Calculated properties

Na4Zn4BiP3 in Amm2, #38 by r2SCAN+rVV10 -> formation energy -0.4 eV/atom
monoclinic Li2ZrO3 in C2/c by the Bethe-Salpeter equation (on r2SCAN's bands) -> binding energy of the lowest singlet exciton by the Bethe-Salpeter equation 0.625 eV, height of the first bright exciton above the lowest singlet 0.000 meV, separation of the lowest singlet from the first that isn't dark 0.000 meV, total oscillator strength of the first bright exciton 0.46 per nm³, best-polarised oscillator strength of the first bright exciton 1.4 per nm³, height of the lowest singlet exciton above the lowest triplet 101.2 meV
K3TmV2O8 in P-3m1, #164 by r²SCAN (remark: 4f levels left out) -> calculated band gap 3.8 eV
WS2 in R3m, #160 by a calculation of effective masses (r2SCAN on HSE06+D3's structure, without spin-orbit coupling) -> mean hole mass 0.57 mₑ, density-of-states mass of the electrons 1.69 mₑ, electron mass in the lightest direction 0.42 mₑ, electron mass in the heaviest direction 0.59 mₑ, electrons' distance to the next band at their edge 1.41 eV, density-of-states mass of the holes 0.57 mₑ [experiment: WS2 (single layer, P63/mmc): hole mass = 0.4 m_e (monolayer, film, 110 K, ARPES)]